PET-MAD-S 1.6 (machine-learned potential) run on AlGaBSb3 (Imm2, No. 44) finished: frequency of the lowest Γ-point optical mode (negative values denote imaginary frequencies) = 61.65 cm^-1, κ_l,avg (300 K) = 29.22 W/m·K, average κ_L at 300 K (isotopically pure) = 30.29 W/m·K
optB88-vdW run on Ca2SeH2 (P-3m1) finished: V/N = 19 Å3/atom
DFT (PBEsol) run on Zn3S2Te (P3m1, No. 156) finished: elastic stiffness c33 = 125.1 GPa, elastic stiffness c44 = 24.60 GPa, ν_H = 0.306, longitudinal acoustic velocity (polycrystalline average) = 4.641 km/s, aggregate shear-wave velocity V_S = 2.455 km/s, Θ_D (elastic) = 291.9 K
DFT (PBEsol) run on Zn2Ag4Ge (Cmmm, No. 65) (remark: without LO-TO splitting) finished: highest Γ-point phonon frequency = 208 cm^-1
DFT (PBEsol) run on CuF3 (R-3c, No. 167) (remark: without LO-TO splitting) finished: highest Γ-point phonon frequency = 557 cm^-1
DD-r²SCANH run on ZrSSe (P2_1/m, No. 11), ε_biax = -1.5% in the (100) plane finished: theoretical electronic band gap = 1.2 eV; vs lab value: unstrained ZrSSe (alloy, P-3m1): band gap 1.32 eV (optical absorption)
HISS run on CoFeBa4O6 (C2/m, No. 12) finished: theoretical electronic band gap = 2.6 eV
r²SCAN+D3(BJ) run on InBiSb2S6 (Cm, No. 8), P = 8 GPa (remark: without LO-TO splitting) finished: highest Γ-point phonon frequency = 325 cm^-1
N12 run on Al4Ga3La (P4/mmm, No. 123) finished: density of states within about 0.2 eV of the Fermi energy = 0.446 states/eV per atom
PET-MAD-S 1.6 (machine-learned potential) run on BaKSF (P4/nmm, No. 129) finished: enthalpy of formation = -2.6 eV atom⁻¹
DFT (PBEsol) run on Li2NaO3 (R32, No. 155) finished: low-frequency dielectric constant = 25
rMS-RPBEl run on PdNiVTi5 (Pmm2, No. 25) finished: V/N = 15 Å3/atom